With OFR2, we obtain for MgCoNiIn [F4̄3m, #216] a density of states within about 0.4 eV of the Fermi level of 0.599 states/eV per atom, a spin polarisation near the Fermi level of -13.11 % and a largest spin moment on one atom of 0.944 μB.

With rev-vdW-DF2, we obtain for HfTiSeTe₃ [Pm, #6] an energy of formation of -0.87 eV per atom.

With SevenNet-0 (machine-learned potential), we obtain for Ru₂BiSb [P2₁/c, #14] (2/2 superlattice) a volume of 19.8 Å³ per atom.

With rev-vdW-DF2, we obtain for Nb5RuSiGe [P-4m2] (2 + 2 superlattice) (remark: doubtful: it includes the strain energy of another functional's geometry) an energy of formation of -0.37 eV per atom.

Calculations on Ni3Li [Pm-3m] with PBEsol yield an energy of formation of 0.06 eV per atom.

With PBEsol, we obtain for MgZnPb₂Bi₄ [P4/mmm, #123] (2/2 superlattice) a volume of 27.5 Å³ per atom.

Calculations on IrGe [P6₃/mmc, #194] with PET-MAD-S 1.6 (machine-learned potential) yield an energy of formation of -0.30 eV per atom. Experiment gives IrGe (Pnma) a formation enthalpy of -66.21 kJ/mol (direct synthesis calorimetry).

Calculations on In₃Ga₃As₂Sb₄ [C222, #21] (1/1 superlattice) with HSE06 yield a density of states within about 0.4 eV of the Fermi level of 0.340 states/eV per atom.

With r2SCAN+D3(BJ), we obtain for a sheet of In2SeS (remark: doubtful) an ionization potential of 6.35 eV.

With r²SCAN, we obtain for SrCaCo₄Ga₄ [F222, #22] (1/1 superlattice) a density of 6.070 g/cm³, a mean distance to the nearest neighbour of 2.474 Å, a lattice constant a of 5.579 Å, a lattice constant b of 10.04 Å, a lattice constant c of 12.55 Å and a mean distance from Sr to its 18 nearest neighbours of 3.314 Å.

Calculations on Y₂Ni₂Cu₂ZnCd [Pm, #6] (1/1 superlattice) with SevenNet-0 (machine-learned potential) yield a bulk modulus of 74 GPa.

With HSE06, we obtain for LiIn₂AsS₂ [I4̄m2, #119] a median energy of the optical transitions of 5.708 eV.